r²SCAN+rVV10 predicts that Br1 Cl2 Pb1 Tl1 (space group Cmcm) has a magnetic moment of 0.00 Bohr magnetons per atom.
DFT-r2SCAN gives Co1 Ge1 Mn1 Si1 (space group P2_1) (remark: the magnetic order is undecided) a site magnetic moment (max.) of 2.35 Bohr magnetons, a magnetization of 0.00 T, an absolute DOS spin polarization at E_F of 0.0 % and an energy of the lowest non-ferromagnetic order relative to the ferromagnetic state of -1.4 meV per magnetic atom.
vdW-DF-cx predicts that Ge1 Hf1 Te4 (space group Cmc2_1) has a magnetic moment of 0.00 Bohr magnetons per atom.
DFT-r2SCAN gives BaCo3O6 (space group P63/m) a density of 5.36 g/cc and a crystal binding energy relative to isolated atoms of 5.04 eV/atom.
DFT-PBE gives Sr3AsTe2 (space group P63/mcm) a formation energy from the elements of -1.36 eV/atom.
Measurements on Ti2Co (Fd-3m) find a volume of 12.70 Å³/atom (diffraction). DFT-PBE predicts that Ti2Co (space group I4/mcm) has a cell volume per atom of 14.9 A^3/atom.
r²SCAN+D4 predicts that P4 S4 Te1 (space group P-1) has a formation energy from the elements of -0.09 eV/atom.
DFT-r2SCAN gives Ni5 Rb2 Se5 (space group I4/m) a formation energy from the elements of -0.58 eV/atom.
DFT-r2SCAN gives LuNi4Au (space group F-43m) a formation energy from the elements of -0.38 eV/atom.
DFT-r2SCAN predicts that Cu2 La2 O5 (space group Pbam) has a site magnetic moment (max.) of 0.51 Bohr magnetons.
r²SCAN+U gives LiZnGaF6 (space group P-31c) a formation energy from the elements of -2.88 eV/atom.
an optimally tuned hybrid with spin-orbit coupling gives Mg2 S1 Se1 (space group R-3m) a calculated energy band gap of 3.53 eV.
Experiment gives LiAlO2 (phase not stated) a formation enthalpy of -1188.7 kJ/mol (298 K). DFT-HSE06 predicts that layered alpha-LiAlO2 has a formation energy from the elements of -2.84 eV/atom.
DFT-r2SCAN predicts that K1 P3 Zn4 (space group R-3m) has a formation energy from the elements of -0.41 eV/atom.
DFT-r2SCAN predicts that spinel Y2ZnS4 has a bulk modulus B of 72 GPa.
DFT-r2SCAN gives Fe5GeB2 (space group I4/mcm) a magnetic moment of 1.46 Bohr magnetons per atom.